Calculated properties

1. Zr₂Ru₃Sb₂ in R3m, #160: DFT-r2SCAN theoretical Eg 0.78 eV
2. γ-Mg₂GeO₄: DFT-HSE06 theoretical Eg 5.23 eV; vs measured: Mg2GeO4 (spinel, Fd-3m): optical gap = 5.1 eV (film, spectroscopic ellipsometry)
3. SrNdGaGeO₆ in P1̄, #2: DFT-r2SCAN (remark: 4f levels left out) theoretical Eg 3.24 eV
4. HgAs₂ in P4₁2₁2, #92: DFT-HSE06 theoretical Eg 0.69 eV
5. ordered Hf₀.₅Zr₀.₅Au₃ in Pmm2, #25: revTPSS theoretical Eg 0.00 eV
6. LaTaO₄ in P2₁/c, #14: DFT-HSE06 theoretical Eg 5.54 eV
7. Ba3Gd4O9 in R32: DFT-r2SCAN theoretical Eg 3.54 eV
8. cubic Sc2O3 in Ia-3: DD-r²SCANH theoretical Eg 6.69 eV; vs measured: band gap = 6.0 eV (cubic)
9. YScTe₂Se₂ in P2₁/c, #14: DFT-HSE06 theoretical Eg 0.97 eV
10. ordered AlSb₀.₇₅As₀.₂₅ in P4̄3m, #215: DFT-HSE06 theoretical Eg 1.42 eV
11. PtIn₂Se₄ in I4/m, #87: G0W0 with spin-orbit coupling theoretical Eg 2.36 eV
12. ordered Mg₀.₂₅Cd₀.₇₅Sb₂ in C222, #21: DFT-HSE06 theoretical Eg 0.71 eV
13. Mg₂Pd in P6₂22, #180: DFT-r2SCAN theoretical Eg 0.00 eV
14. Y₃RuO₆ in R3̄, #148: DFT-HSE06 theoretical Eg 2.17 eV
15. Na₂ZnSnSe₄ in I4̄2m, #121: DFT-r2SCAN theoretical Eg 1.97 eV
16. SnS in P2₁3, #198: G0W0 with spin-orbit coupling theoretical Eg 2.28 eV; vs measured: SnS (alpha-SnS, orthorhombic Pnma): band gap = 1.05 eV
17. Cs₂TlCdGaTe₄ in P2₁2₁2₁, #19: DFT-HSE06 theoretical Eg 2.12 eV
18. HgZn₂SbI₃ in Pmm2, #25: DFT-HSE06 theoretical Eg 1.28 eV
19. Zr₃CdO in Cmcm, #63: DFT-r2SCAN theoretical Eg 0.00 eV
20. Rb₂BaGeTe₄ in I4̄2m, #121: DFT-HSE06 theoretical Eg 1.49 eV
21. Ga2Se3 in P31: DD-r²SCANH with spin-orbit coupling theoretical Eg 2.23 eV; vs measured: Ga2Se3 (β, Cc): band gap = 2.04 eV (77 K, indirect, electroabsorption)
22. HgMoAsPSe₂ in P3m1, #156: DD-RSH-CAM with spin-orbit coupling theoretical Eg 1.10 eV
23. Mn₂GaAlSi₂ in P4mm, #99: HSEsol theoretical Eg 1.55 eV
24. Cd₃InAsS₃ in P3m1, #156: DFT-HSE06 theoretical Eg 1.07 eV
25. Al₃B₁₉N₁₆ in P3̄m1, #164: DFT-r2SCAN theoretical Eg 0.00 eV
26. β-MoSi2 in P6222: DFT-HSE06 theoretical Eg 0.54 eV
27. AgBe₃AlO₅ in R3m, #160: DFT-HSE06 theoretical Eg 3.62 eV
28. ordered Sn₀.₅Ge₀.₅Te in Cm, #8: HSE06 with spin-orbit coupling theoretical Eg 0.53 eV
29. SrCuBS₄ in I4̄, #82: DFT-HSE06 theoretical Eg 0.70 eV
30. BN in Amm2, #38: DFT-r2SCAN theoretical Eg 1.94 eV; vs measured: BN (hexagonal, P63/mmc): band gap = 5.9 eV (direct)
31. TiTa in P4/nmm, #129: DFT-r2SCAN theoretical Eg 0.00 eV
32. BPH4 in Pmma: DFT-HSE06 theoretical Eg 5.74 eV